Computed values

[DFT-r2SCAN] Ruddlesden–Popper NaNdTiO4 (P4/nmm): formation energy = -3.22 eV per atom
[r²SCAN+rVV10] Y6NiBr10 (P-1): formation energy = -1.80 eV per atom
[r²SCAN+rVV10] tin telluride (R3m): formation energy = -0.28 eV per atom [lab value: SnTe (Fm-3m): formation enthalpy = -60.6 kJ/mol (give or take 0.043, at 298 K, by mass spectrometry of the vapour)]
[DFT-r2SCAN] MgGaON (Pca2_1): formation energy = -1.68 eV per atom
[r²SCAN+rVV10] W2MoSe4S2 (P3m1): formation energy = -0.74 eV per atom
[DFT-r2SCAN] NaCaAsO4 (Pnma): formation energy = -2.30 eV per atom
[DFT-r2SCAN] Ag2CuF6 (P2_1/c): formation energy = -1.49 eV per atom
[DFT-r2SCAN] GdZrF7 (P2_1): formation energy = -4.18 eV per atom
[DFT-r2SCAN] TlBS2 (R-3m): formation energy = -0.55 eV per atom
[DFT-r2SCAN] Li2SrGeS4 (I-42m): formation energy = -1.44 eV per atom
[DFT-r2SCAN] La2Al4O9 (Pbam): formation energy = -3.40 eV per atom
[DFT-r2SCAN] CaHfGe2O7 (C2): formation energy = -2.70 eV per atom